First-principles data

compound & space group & system & theory & remark & result & experiment \\
\hline
AsAuN₂Ti₄(112̄0) surface & P6̄m2, No. 187 & 7.7 Å film & GGA-PBEsol & - & theoretical band gap 0.00 eV & - \\
Hg2Zn3Se2Te3 & Cm & neutral Hg-on-Zn antisite (site 3 of 3), 30-atom cell, from the pure elements & SevenNet-0 (machine-learned potential) & - & defect formation energy 0.83 eV & - \\
Cr₂Ti & Fd3̄m, No. 227 & Ca atom occupying a Cr lattice site (Ca_Cr), 1 in 16 & r²SCAN & - & lattice constant a 6.918 Å; mean distance from the doped site to its 6 nearest neighbours 2.622 Å; change in volume per atom 4.195 % & - \\
monoclinic NaS₂Sb(001) surface & C2/c, No. 15 & 11.3 Å film & HSEsol & - & theoretical band gap 1.39 eV & NaS2Sb (C2/c): optical gap = 1.73 eV (at room temperature, by diffuse reflectance, on a powder) \\
Al₃AuLa₃Si₂(101̄0) surface & P6̄2m, No. 189 & 18.7 Å film & mBEEF & - & density of states within about 0.2 eV of the Fermi level 0.451 states/eV per atom & - \\
Hf2PtSi2 & P4/mbm & (100) surface, 6.3 Å film & GGA-PBEsol & - & electron affinity 3.74 eV & - \\
LiO₆ScSi₂ pyroxene(001) surface & C2/c, No. 15 & 5.0 Å film & HSE & - & surface energy 1.41 J/m2 & - \\
CoCuPdSn(112̄0) surface & P3m1, No. 156 & 5.8 Å film & r²SCAN & - & mean distance to the nearest neighbour 2.521 Å; distance between the film's outermost nuclei 4.526 Å; shortest distance between two atoms 2.370 Å & - \\
F₃Pb(001) surface & Fm3̄m, No. 225 & 9.0 Å film & HSE & - & theoretical band gap 4.09 eV & - \\
Ca₂O₃Sc(001) surface & Immm, No. 71 & 19.7 Å film & HSE & doubtful: it includes the strain energy of another functional's geometry & surface energy 0.51 J/m2 & - \\
Mo₂NbTe₈W & P6̄m2, No. 187 & - & BEEF-vdW & - & density of states within about 0.4 eV of the Fermi level 0.360 states/eV per atom & - \\
TiVZn4 & P4/mmm & (110) surface, 5.8 Å film & WC & - & density of states within about 0.2 eV of the Fermi level 0.861 states/eV per atom & - \\
Ge₂Pt₃ & Cmcm, No. 63 & As atom occupying a Ge lattice site (As_Ge) (7-fold site), 1 in 12 & HSE & - & density of states within about 0.4 eV of the Fermi level 0.305 states/eV per atom & - \\
GaIn₅Sb₆ & Cm, No. 8 & Bi atom occupying a Sb lattice site (Bi_Sb) (site 4 of 6), 1 in 18 & PET-OMAD-S+D3(BJ) (machine-learned potential) & - & substitution energy 0.31 eV & - \\
Au7CuAl2 & I4/mmm & (100) surface, 4.1 Å film & r²SCAN & - & surface energy 1.00 J/m2 & - \\
As₂Cu₂U & P3̄m1, No. 164 & P atom occupying an As lattice site (P_As), 1 in 18 & r²SCAN & doubtful: it includes the strain energy of another functional's geometry & substitution energy -0.39 eV & - \\
MgBrAt & C2/m & - & r²SCAN+D3(BJ) & - & energy of formation -1.55 eV/atom & - \\
CuHfNbSi₂ & C2/m, No. 12 & Zr atom occupying a Nb lattice site (Zr_Nb), 1 in 6 & SOGGA & - & density of states within about 0.4 eV of the Fermi level 0.311 states/eV per atom & - \\
Mo2GaC MAX phase & P63/mmc & F substituting for C, 1 in 8 & HSE & - & density of states within about 0.4 eV of the Fermi level 0.395 states/eV per atom & - \\
Al₆Ti₇ & R3̄m, No. 166 & neutral Ti-on-Al antisite (Ti_Al), 52-atom cell & BEEF-vdW & - & density of states within about 0.4 eV of the Fermi level 0.928 states/eV per atom & - \\
Ru₅ScV₄(110) surface & P4/mmm, No. 123 & 8.5 Å film & HSE & - & theoretical band gap 0.00 eV & - \\
Hf2TlC & P63/mmc & Ag substituting for Tl, 1 in 8 & r²SCAN & - & lattice constant a 3.322 Å; lattice constant c 14.77 Å; mean distance from the doped site to its 12 nearest neighbours 3.213 Å; change in volume per atom -0.589 % & - \\
CuSb₃Zr₂ & P4̄m2, No. 115 & - & GGA-PBEsol & - & lattice constant a 3.876 Å; lattice constant c 8.561 Å & a = 3.94 Å (powder X-ray diffraction) \\
Al₄Ni₂PtRu & P4/mmm, No. 123 & Cu atom occupying a Ni lattice site (Cu_Ni) (site 1 of 2), 1 in 8 & PET-OMat-S (machine-learned potential) & - & substitution energy 0.79 eV & - \\
GaNi₈Pt₂(110) surface & C2/m, No. 12 & 3.5 Å film & HISS & - & density of states within about 0.2 eV of the Fermi level 0.237 states/eV per atom; spin polarisation near the Fermi level 0.11 %; largest spin moment on one atom 1.006 μB & - \\
Ga₅In₂Sb₇ & Cm, No. 8 & Si atom occupying a Sb lattice site (Si_Sb) (site 3 of 7), 1 in 21 & HSE & doubtful & substitution energy 1.10 eV & - \\
Al₂NiRu₂(110) surface & I4mm, No. 107 & 8.3 Å film & PET-OMat-S (machine-learned potential) & - & surface energy 1.87 J/m2 & - \\
Pt8Sn & I4/mmm & (001) surface, 7.9 Å film & mBEEF & doubtful: it includes the strain energy of another functional's geometry & surface energy 1.75 J/m2 & - \\
RuCo2Ni2 & C2/m & - & GGA-PBEsol & - & density of states within about 0.2 eV of the Fermi level 1.392 states/eV per atom; spin polarisation near the Fermi level -21.96 %; shear modulus (Hill average) 119.7 GPa; Young's modulus (Hill average) 308.6 GPa; largest spin moment on one atom 1.523 μB; Poisson's ratio (Hill average) 0.290 & - \\
Pt₂Ta(001) surface & Cmcm, No. 63 & 4.7 Å film & GGA-PBEsol & - & density of states within about 0.2 eV of the Fermi level 0.669 states/eV per atom & - \\
ordered KTa₀.₅Nb₀.₅O₃ & Cm, No. 8 & neutral O-site vacancy (V_O) (site 2 of 4), 30-atom cell, from the pure elements & SevenNet-l3i5 (machine-learned potential) & - & defect formation energy 5.36 eV & - \\
CuIr₂Zn₅ & I4/mmm, No. 139 & - & r²SCAN & doubtful & density of states within about 0.4 eV of the Fermi level 0.324 states/eV per atom & - \\